[DFT (r2SCAN)] trigonal Al6CoCu2Pt (P3m1, trigonal): volume = 14.6 Å³ per atom
[DFT (PBEsol)] orthorhombic Cu3Hf2Pt3 (Pmmm, orthorhombic), pressure: 4.5 GPa: volume = 14.6 Å³ per atom
[rev-vdW-DF2] monoclinic SSe3SnTi (Pm, monoclinic): volume = 23.7 Å³ per atom
[r2SCAN+D4] monoclinic C12H10S2 (P21/c, monoclinic): volume = 11.2 Å³ per atom
[r2SCAN-L] hexagonal AuBi2Zr6 (P-62m, hexagonal): volume = 23.2 Å³ per atom
[DFT (PBEsol)] tetragonal sodium aluminum fluoride (I4/mmm, tetragonal), pressure: 10 GPa: volume = 12.3 Å³ per atom [measured: Na3AlF6 (P21/c) at ambient pressure: volume 11.79 Å³/atom (295 K, diffraction)]
[DFT (r2SCAN)] monoclinic Cr2S4Zr (C2/m, monoclinic), ferromagnetic (001) planes stacked antiferromagnetically: volume = 18.4 Å³ per atom
[rev-vdW-DF2] monoclinic As2O2S (C2, monoclinic), under biaxial strain of +3% in the (001) plane: volume = 20.0 Å³ per atom
[SevenNet-l3i5 (machine-learned potential)] orthorhombic CoPt3 (Pmmn, orthorhombic): volume = 14.7 Å³ per atom [measured: CoPt3 (Pm-3m): volume 14.06 Å³/atom (diffraction)]
[SevenNet-0 (machine-learned potential)] orthorhombic B2Ni2PdRu (Fmm2, orthorhombic): volume = 10.4 Å³ per atom
[mBEEF] orthorhombic Pd3Si5Ti (Imm2, orthorhombic): volume = 15.9 Å³ per atom
[DFT (r2SCAN)] rhombohedral AlBi4Ga7P4 (R3m, rhombohedral): volume = 25.8 Å³ per atom
[DFT (PBEsol)] GeBi2S2Te2 (Imm2): volume = 29.0 Å³ per atom
[EAM (force field)] rhombohedral CuMo (R-3m, rhombohedral): volume = 15.2 Å³ per atom
[DFT (PBEsol)] Rh4AuMg3 (I4/mmm): volume = 14.7 Å³ per atom
[SevenNet-0 (machine-learned potential)] Al4Zr2C5 (R-3m), +1.5% uniaxial strain along [1-100]: volume = 12.3 Å³ per atom [measured: unstrained Al4Zr2C5 (R3m): volume 11.86 Å³/atom (diffraction)]
[DFT (PBEsol)] Zr4Ti4CuAg3 (Cm): volume = 18.1 Å³ per atom
[DFT (PBEsol)] orthorhombic Ag8In5Ni (Amm2, orthorhombic), pressure: 10 GPa: volume = 16.6 Å³ per atom
[MACE-MPA-0 (machine-learned potential)] Au4Si (P4/nmm): volume = 18.3 Å³ per atom
[hybrid DFT (HSE06)] chalcopyrite copper gallium sulfide (I-42d, tetragonal): volume = 18.9 Å³ per atom [measured: volume 18.72 Å³/atom (diffraction)]
[DFT (r2SCAN)] rhombohedral AgAl4Cu2 (R-3m, rhombohedral), pressure: 2 GPa: volume = 14.5 Å³ per atom
[r2SCAN+D3(BJ)] rhombohedral As4C5 (R3c, rhombohedral): volume = 22.5 Å³ per atom
[r2SCAN+D3(BJ)] monoclinic Ca2O10P2U (C2/m, monoclinic): volume = 12.6 Å³ per atom
[hybrid DFT (HSE06)] LiNbTe2 (P63/mmc): volume = 22.3 Å³ per atom